{"compound": "NiGaTe2", "space_group": "P3m1", "method": "r2SCAN+rVV10", "mean atomic volume [Å3/atom]": 24.3}
{"compound": "CaCrSb", "space_group": "P-62m", "method": "r2SCAN+rVV10", "mean atomic volume [Å3/atom]": 24.1}
{"compound": "GeRu₂O₇", "space_group": "C222₁", "method": "r2SCAN+rVV10", "mean atomic volume [Å3/atom]": 10.1}
{"compound": "ZnInGeN₃", "space_group": "Pna2₁", "method": "r2SCAN", "mean atomic volume [Å3/atom]": 12.7}
{"compound": "FeAlSi", "space_group": "Cmce", "method": "r2SCAN", "mean atomic volume [Å3/atom]": 13.6}
{"compound": "Ir₄B", "space_group": "Pm", "method": "r2SCAN", "mean atomic volume [Å3/atom]": 13.2}
{"compound": "SrSnO₂", "space_group": "Pbca", "method": "r2SCAN+rVV10", "mean atomic volume [Å3/atom]": 18.1}
{"compound": "BiVO₄", "space_group": "P2₁/m", "method": "r2SCAN", "mean atomic volume [Å3/atom]": 13.4, "experiment": "BiVO4 (Pbcn): volume = 13.46 Å³/atom (diffraction)"}
{"compound": "PdSiTeO₆", "space_group": "P312", "method": "r2SCAN", "mean atomic volume [Å3/atom]": 10.9}
{"compound": "GaSi2Sb", "space_group": "P63mc", "method": "r2SCAN+rVV10", "mean atomic volume [Å3/atom]": 23.9}
{"compound": "BaRh₂Ge₂As₄", "space_group": "P1̄", "method": "r2SCAN", "mean atomic volume [Å3/atom]": 21.5}
{"compound": "CrHf₃N₅", "space_group": "Cm", "method": "r2SCAN", "mean atomic volume [Å3/atom]": 12.1}
{"compound": "Li2Ru2Ge2B", "space_group": "I4/mmm", "method": "r2SCAN", "mean atomic volume [Å3/atom]": 15.6}
{"compound": "Ru₂O₂(SO₄)", "space_group": "P2₁/c", "method": "r2SCAN+U", "mean atomic volume [Å3/atom]": 10.9}
{"compound": "rock salt NbC", "method": "r2SCAN", "mean atomic volume [Å3/atom]": 11.2, "experiment": "volume = 11.16 Å³/atom (diffraction)"}
{"compound": "Sb₂SeS₂", "space_group": "Pnma", "method": "HSE06+D3", "mean atomic volume [Å3/atom]": 23.6}
{"compound": "Tl₂InTaS₅", "space_group": "I4/m", "method": "r2SCAN", "mean atomic volume [Å3/atom]": 26.2}
{"compound": "MnTi₂O₆", "space_group": "Pbcn", "method": "HSE06", "mean atomic volume [Å3/atom]": 9.7}
{"compound": "Ag₂HgSiTeS₃", "space_group": "Cm", "method": "r2SCAN+rVV10", "mean atomic volume [Å3/atom]": 23.7}
{"compound": "Li3O", "space_group": "P21/m", "method": "r2SCAN", "mean atomic volume [Å3/atom]": 11.6}
{"compound": "SnVO₃F", "space_group": "P2₁", "method": "r2SCAN+rVV10", "mean atomic volume [Å3/atom]": 11.4}
{"compound": "Ag₂O₃", "space_group": "Fdd2", "system": "NSP calculation", "method": "r2SCAN", "mean atomic volume [Å3/atom]": 12.5, "experiment": "Ag2O3 (Fdd2): volume = 12.36 Å³/atom (diffraction)"}
{"compound": "MoO₂", "space_group": "Pbcn", "system": "NSP calculation", "method": "r2SCAN+rVV10", "mean atomic volume [Å3/atom]": 10.7, "experiment": "MoO2 (P21/c): volume = 10.96 Å³/atom (diffraction)"}
{"compound": "CaFeIn₃O₄", "space_group": "Cm", "method": "r2SCAN", "mean atomic volume [Å3/atom]": 14.2}
{"compound": "GaO", "space_group": "Pbca", "system": "NSP calculation", "method": "r2SCAN", "mean atomic volume [Å3/atom]": 14.3}
{"compound": "RuWO4N", "space_group": "P-1", "method": "r2SCAN+rVV10", "mean atomic volume [Å3/atom]": 11.0}
{"compound": "La₅PtGa₃P", "space_group": "Imm2", "method": "r2SCAN", "mean atomic volume [Å3/atom]": 27.7}
{"compound": "AlGe", "space_group": "Cmcm", "method": "r2SCAN", "mean atomic volume [Å3/atom]": 20.8}
{"compound": "BaCo2GeO6", "space_group": "P-31m", "system": "no spin", "method": "r2SCAN+U", "mean atomic volume [Å3/atom]": 13.2}
{"compound": "Cu₃SF", "space_group": "P31c", "method": "r2SCAN+rVV10", "mean atomic volume [Å3/atom]": 13.9}
{"compound": "CuAuGe", "space_group": "Pmm2", "method": "r2SCAN", "mean atomic volume [Å3/atom]": 17.4}
{"compound": "Ba2AgC", "space_group": "C2", "method": "r2SCAN", "mean atomic volume [Å3/atom]": 35.1}